Crystal; Space group; System; Functional; Remark; Result; observed
Pb3GeSe4; C2/m; -; HSE06; -; calculated band gap 0.39 eV; -
FeNi4Zn2Sn intermetallic; P4/mmm; -; r2SCAN; not the ground state; "density of states within about 0.2 eV of the Fermi level 0.549 states/eV per atom; spin polarisation near the Fermi level -35.99 %; largest spin moment on one atom 3.208 μB"; -
Ca2Au4Zn3Ga intermetallic; P-4m2; -; TASK; doubtful; density of states within about 0.2 eV of the Fermi level 0.362 states/eV per atom; -
TaNbNiAl5 intermetallic; Pmm2; -; MACE-MPA-0 (machine-learned potential); without LO-TO splitting; highest zone-center phonon 381 cm-1; -
Ca2PdAu3In2 intermetallic; P3m1; +1% biaxial strain parallel to (0001); r2SCAN; -; volume 22.0 Å³/atom; -
Na3Ag3As2; R-3m; -; HSE06; -; calculated band gap 0.87 eV; -
LuHI2; P63/mmc; uniaxial [11-20] strain of +1.6%, laterally clamped; HSE06+D3; -; "calculated smallest direct gap 4.030 eV; energy relative to the unstrained cell 1.556 meV/atom"; -
FeRh2Ga3; P4/mmm; -; PET-OMat-S (machine-learned potential); -; "shear modulus (Hill average) 78.10 GPa; Young's modulus (Hill average) 204.3 GPa; elastic constant C11 279.6 GPa; elastic constant C12 122.5 GPa; elastic constant C13 125.2 GPa; elastic constant C33 288.6 GPa"; -
TaCrW intermetallic; P-4m2; -; PET-OMat-S (machine-learned potential); -; volume 15.7 Å³/atom; -
Ba2BiTaO6; R-3; -2.4% uniaxial strain along [11-20], other dimensions held; HSE06@PBE; doubtful: the cells may differ in a second way, such as a distortion that only some of them made, so their differences needn't come from the stated change; calculated band gap 3.46 eV; Ba2BiTaO6 (R-3): band gap = 3.2 eV (film, 40 nm, optical absorption)
barium lanthanum oxide Ba2La2O5; P21/c; -; SevenNet-l3i5 (machine-learned potential); -; volume 18.8 Å³/atom; -
ZrAuPb intermetallic; Pnma; -; PBEsol; -; density of states within about 0.4 eV of the Fermi level 0.520 states/eV per atom; -
C14H14N4O6; P-1; at 3 GPa; RS-DDH; -; calculated smallest direct gap 4.807 eV; -
Li2YSbS4; I-4m2; -; r2SCAN; -; "refractive index at 193 nm 1.980; extinction coefficient at 193 nm 1.414"; -
yttrium scandium indium nitride YSc6InN8; C2/m; +3% biaxial strain parallel to (001); r²SCAN+rVV10; -; calculated smallest direct gap 0.782 eV; -
zinc aluminum selenide; R-3m; -; r²SCAN+D4; -; electron effective mass 0.38 m_e; -
scandium gallium aluminum phosphide ScGa2Al4P7; Imm2; -; PET-OMAD-S (machine-learned potential); -; lowest optical phonon at the zone centre (negative if imaginary) 28.12 cm⁻¹; -
CsNaLiNiO2; I-4m2; -; PET-OMat-S (machine-learned potential); -; volume 16.9 Å³/atom; -
LaIrPd intermetallic; Imma; -; r²SCAN+SOC; -; density of states within about 0.2 eV of the Fermi level 0.617 states/eV per atom; -
LuPt2Al2 intermetallic; P4/nmm; -2% uniaxial strain parallel to [110]; r2SCAN; -; mean transverse strain 0.625 %; -
palladium telluride Pd8Te; I4/mmm; -; PBEsol; -; volume 15.2 Å³/atom; -
Po3P2; R-3m; -; rev-vdW-DF2; -; formation energy 0.22 eV/atom; -
FePtPd2 intermetallic; P3m1; constrained to the FeCoPd2 lattice; PBEsol; -; "density of states within about 0.2 eV of the Fermi level 0.969 states/eV per atom; mean Fermi velocity 3.498 10⁵ m/s; spin polarisation near the Fermi level 14.87 %; largest spin moment on one atom 2.754 μB"; -
PtInSi; P4/nmm; +1.5% uniaxial strain along [110]; PBEsol; -; "density of states within about 0.2 eV of the Fermi level 0.332 states/eV per atom; energy relative to the unstrained cell 1.117 meV/atom; uniaxial stress, positive in tension 1.154 GPa"; -
Cu6SnTeS8; F-43m; -; MACE-MPA-0 (machine-learned potential); -; volume 20.5 Å³/atom; -
Ba2CdPBi; Cmc21; -; LC-ωPBE; -; calculated band gap 5.08 eV; -
Hg3S2Se; R3m; -; r2SCAN; -; formation energy -0.23 eV/atom; -
ZrCoNiZn intermetallic; F222; -1.5% biaxial strain parallel to (110); r2SCAN; -; volume 13.5 Å³/atom; -
divanadium pentoxide; P-1; -; r²SCAN+D3(BJ); -; hole mass (harmonic mean over directions) 2.388 m_e; -
C8H10ClN3O; P-1; at 0.5 GPa; PET-OMAD-S+D3(BJ) (machine-learned potential); "doubtful: it relaxed to a cell whose proportions differ from the given one's by over 8%; without LO-TO splitting"; highest zone-center phonon 3374 cm-1; -
silver gold cadmium oxide AgAuCdO2; C2/c; -; SevenNet-0 (machine-learned potential); without LO-TO splitting; highest zone-center phonon 498 cm-1; -
Nb2CrFe3 intermetallic; P63/mmc; uniaxial [0001] strain of +2.4%, laterally clamped; PBEsol+DMFT; -; calculated band gap 0.00 eV; -